trigonal SrHfS₃ [P3m1, #156]
functional: DFT-r2SCAN
formation energy from the elements: -1.8 eV atom⁻¹

Sr2CuO3 [Immm]
functional: DFT-PBEsol
formation energy from the elements: -2.2 eV atom⁻¹

tetragonal PbSn₄ [I4̄m2, #119]
functional: MACE-MPA-0 (machine-learned potential)
formation energy from the elements: 0.1 eV atom⁻¹

CrB-type CaSi [Cmcm]
functional: DFT-PBE
remark: doubtful: it includes the strain energy of another functional's geometry
formation energy from the elements: -0.5 eV atom⁻¹
expt.: formation enthalpy -99.21 kJ/mol (powder, 298 K, Knudsen effusion mass spectrometry and microbalance)

MnFePt3Ni3 [Pmm2]
functional: PET-OMat-S (machine-learned potential)
formation energy from the elements: -0.2 eV atom⁻¹

hexagonal KBa₃Ru₂O₉ [P6₃/mmc, #194]
functional: DFT-r2SCAN
remark: doubtful: it includes the strain energy of another functional's geometry
formation energy from the elements: -2.0 eV atom⁻¹

tetragonal Ca₂LaNbO₆ [P4/mmm, #123]
functional: BLYP
formation energy from the elements: -2.8 eV atom⁻¹

CdSrNF [R3m]
functional: SevenNet-0 (machine-learned potential)
remark: doubtful: it relaxed to a cell whose proportions differ from the given one's by over 8%
formation energy from the elements: -1.3 eV atom⁻¹

orthorhombic PbGeO₂ [Cmc2₁, #36]
functional: SCAN
remark: doubtful: it includes the strain energy of another functional's geometry
formation energy from the elements: -1.2 eV atom⁻¹

hexagonal HfSiC₂ [P6₃mc, #186]
functional: DFT-PBE
formation energy from the elements: -0.1 eV atom⁻¹

rhombohedral LaInSc₂O₆ [R3, #146]
functional: RPBE
formation energy from the elements: -2.8 eV atom⁻¹

trigonal KEuAu₂As₂ [P3̄m1, #164]
functional: DFT-PBEsol
formation energy from the elements: -0.7 eV atom⁻¹